Computed values

Within AM05, CdCaSr (space group P4/nmm, No. 129) is found to have a volume of 36.5 Å³ per atom.

Within rigid-ion Morse (force field), cubic perovskite SrSiO3 (under an applied pressure of 10 GPa) is found to have a volume of 10.0 Å³ per atom. As measured, SrSiO3 (C2/c) at ambient pressure has a volume of 14.92 Å³/atom (293 K, diffraction).